* cubic perovskite calcium zirconate: rVV10 volume 14.3 Å^3/atom [expt.: volume 12.99 Å³/atom (diffraction)]
* tetragonal CoGa3 in P4_2/mnm, tetragonal: rev-vdW-DF2 volume 15.7 Å^3/atom [expt.: volume 15.60 Å³/atom (diffraction)]
* cubic barium zirconate in Pm-3m, cubic: rVV10 volume 15.3 Å^3/atom [expt.: volume 14.73 Å³/atom (diffraction)]
* sodium sulfate-V: r2SCANh volume 12.4 Å^3/atom [expt.: volume 12.67 Å³/atom (diffraction)]
* A15 Mo3Al: vdW-DF2 volume 16.2 Å^3/atom
* scheelite lithium gadolinium fluoride: DFT (PBEsol) volume 12.3 Å^3/atom
* PbF2 in Fm-3m: LAK volume 17.9 Å^3/atom [expt.: volume 18.02 Å³/atom (diffraction)]
* perovskite potassium nickel trifluoride: HSEsol volume 12.5 Å^3/atom
* orthorhombic barium hydride: HSEsol volume 17.8 Å^3/atom [expt.: volume 18.54 Å³/atom (diffraction)]
* monoclinic chromium tetraphosphide in C2/c, monoclinic: HSE06 hybrid DFT volume 15.7 Å^3/atom
* trirutile-type nickel tantalate: rev-vdW-DF2 volume 11.4 Å^3/atom [expt.: volume 11.33 Å³/atom (diffraction)]
* monoclinic GdCd4O(BO3)3 in Cm, monoclinic: DFT (PBEsol) volume 11.9 Å^3/atom [expt.: volume 12.04 Å³/atom (293 K, diffraction)]
* calcite-type GaBO3 in R-3c: HSE06+D3 volume 8.5 Å^3/atom [expt.: volume 8.53 Å³/atom (100 K, diffraction)]
* orthorhombic arsenic pentoxide: r2SCAN+D3 volume 12.1 Å^3/atom [expt.: volume 12.07 Å³/atom (diffraction)]
* β-NaFeO2-type lithium thioindate: HSE06 hybrid DFT volume 22.9 Å^3/atom [expt.: volume 22.43 Å³/atom (diffraction)]
* alunite (KAl3(SO4)2(OH)6): r2SCAN, at 300 K with vibrations volume 9.6 Å^3/atom [expt.: volume 9.42 Å³/atom (diffraction)]
* orthorhombic chromium monoboride: PET-OMATPES (a learned potential that was trained on r2SCAN), at its own relaxed structure and not DFT's volume 8.2 Å^3/atom [expt.: volume 8.50 Å³/atom (diffraction)]
* Tl2TeI6 in P21/c: BEEF-vdW volume 46.7 Å^3/atom [expt.: volume 40.12 Å³/atom (diffraction)]
* hcp magnesium in P6_3/mmc, hexagonal: r2SCANh volume 22.6 Å^3/atom [expt.: volume 23.24 Å³/atom (diffraction)]
* hexagonal lanthanum bromide: HSE06+D3 volume 29.8 Å^3/atom [expt.: volume 30.98 Å³/atom (diffraction)]
* hexagonal indium nitride: DFT (PBEsol) volume 15.5 Å^3/atom [expt.: volume 15.39 Å³/atom (diffraction)]
* BSb in F-43m: HSE06 hybrid DFT volume 17.9 Å^3/atom
* triclinic Na2Be4(B2O5)(BO3)2 in P1, triclinic: DFT-LDA volume 9.2 Å^3/atom
* orthorhombic gadolinium monosilicide in Pnma, orthorhombic: rev-vdW-DF2 volume 22.1 Å^3/atom [expt.: volume 22.12 Å³/atom (diffraction)]
* orthorhombic thallium tetrathiophosphate in Pnma, orthorhombic: DFT (PBEsol) volume 26.0 Å^3/atom [expt.: volume 26.53 Å³/atom (diffraction)]
* trigonal Te in P3121: vdW-DF3-opt2 volume 33.1 Å^3/atom [expt.: volume 33.77 Å³/atom (diffraction)]
* calcium magnesium orthosilicate olivine: BEEF-vdW volume 12.6 Å^3/atom [expt.: volume 12.20 Å³/atom (diffraction)]
* tetragonal ScCu2 in I4/mmm, tetragonal: PBE+D3 volume 14.5 Å^3/atom
* Zr2SnC MAX phase in P63/mmc: r2SCAN0 volume 17.8 Å^3/atom
* ceria (CeO2): vdW-DF3-opt2 volume 13.4 Å^3/atom [expt.: volume 13.20 Å³/atom (diffraction)]
* triclinic K2Mn(SO4)2·2H2O in P-1, triclinic: r2SCAN0 volume 11.7 Å^3/atom [expt.: volume 11.94 Å³/atom (diffraction)]
* trigonal cesium bismuth bromide in P-3m1, trigonal: rev-vdW-DF2 volume 38.2 Å^3/atom [expt.: volume 38.79 Å³/atom (diffraction)]